orthorhombic CuGeO3; HSE06+D3(BJ) (remark: not the ground state); volume 11.8 Å³/atom; vs measured: volume 11.98 Å³/atom (diffraction)
Co4RhV in #216; r2SCAN+rVV10 (remark: doubtful); formation energy -0.09 eV/atom
GeSiC in Imm2, +1.5% uniaxial strain along [100]; GGA-PBEsol; volume 14.2 Å³/atom
AlMnW in #107; r²SCAN; density of states within about 0.2 eV of the Fermi level 0.424 states/eV per atom; mean Fermi velocity 3.534 10⁵ m/s
Ga3Rh6ZrHf2 in #71; GGA-PBEsol; longitudinal speed of sound in a polycrystal 5.179 km/s; transverse speed of sound in a polycrystal 2.614 km/s; elastic Debye temperature 352.7 K
CdPbGeO4 in Pmc21, -0.8% biaxial strain in the (100) plane; MACE-MPA-0 (machine-learned potential); mean in-plane stress, positive in tension 2.016 GPa
Ru2Al7 in P-31m; MS-B86bl (remark: doubtful); density of states within about 0.2 eV of the Fermi level 0.556 states/eV per atom
ZnAu2SiS4 in #82; PBEsol+D3(BJ); volume 19.5 Å³/atom
IrMg2Si2 in #127; mBEEF; density of states within about 0.2 eV of the Fermi level 0.141 states/eV per atom
MoB3 in R-3m; MACE-MPA-0 (machine-learned potential); lowest optical phonon at the zone centre (negative if imaginary) 183.5 cm⁻¹
Nb2RuMo in C2/m; PET-MAD-S 1.6 (machine-learned potential); lowest optical phonon at the zone centre (negative if imaginary) 96.00 cm⁻¹
Zn2PtCa in #123; HSE; elastic constant C33 99.79 GPa; elastic constant C44 26.26 GPa; Poisson's ratio (Hill average) 0.333; longitudinal speed of sound in a polycrystal 3.591 km/s; transverse speed of sound in a polycrystal 1.797 km/s; elastic Debye temperature 227.0 K